First-principles data

DFT (PBEsol) gives half-Heusler LiZnP (at 12 GPa) an average volume per atom of 13.3 Å³/atom. Measurements on LiZnP (F-43m) at ambient pressure find a volume of 16.08 Å³/atom (diffraction).
DFT-LDA predicts that hexagonal TaNb₅N₆ (P-62m, hexagonal) has an average volume per atom of 10.3 Å³/atom.
MS1 gives trigonal GaAlBP₃ (P3m1, trigonal) (at 8 GPa) an average volume per atom of 16.3 Å³/atom.
EAM (force field) predicts that cubic Mg₂NiAu (Fm-3m, cubic) has an average volume per atom of 18.0 Å³/atom.
hybrid DFT (HSE06) gives RbK4CuO2S (P4/mmm) an average volume per atom of 27.4 Å³/atom.
DFT (r2SCAN) gives Ga2Se2Te (Immm) an average volume per atom of 25.0 Å³/atom. In experiments on Ga2Se2Te (I41md), the volume is 28.26 Å³/atom (diffraction).
AM05 predicts that MgMoN2 (P63/mmc) (-1.5% biaxial strain in the (10-10) plane) has an average volume per atom of 9.4 Å³/atom. As measured, unstrained MgMoN2 (P63/mmc) has a volume of 9.68 Å³/atom (298 K, diffraction).
DFT (PBEsol) predicts that rhombohedral Zr₂Cu₃Si (R-3m, rhombohedral) has an average volume per atom of 14.6 Å³/atom.
SG4 predicts that monoclinic Sr₂ZnCd₃Ge₂Si₂ (C2, monoclinic) has an average volume per atom of 21.7 Å³/atom.
Stillinger-Weber (force field) gives HgZnTe2 (P-4m2) (-3% biaxial strain in the (001) plane) an average volume per atom of 30.1 Å³/atom.
DFT (r2SCAN) gives CSi7 (R3) an average volume per atom of 15.9 Å³/atom.
r²SCAN+rVV10 gives ZrPt2S5Se (Cm) an average volume per atom of 21.6 Å³/atom.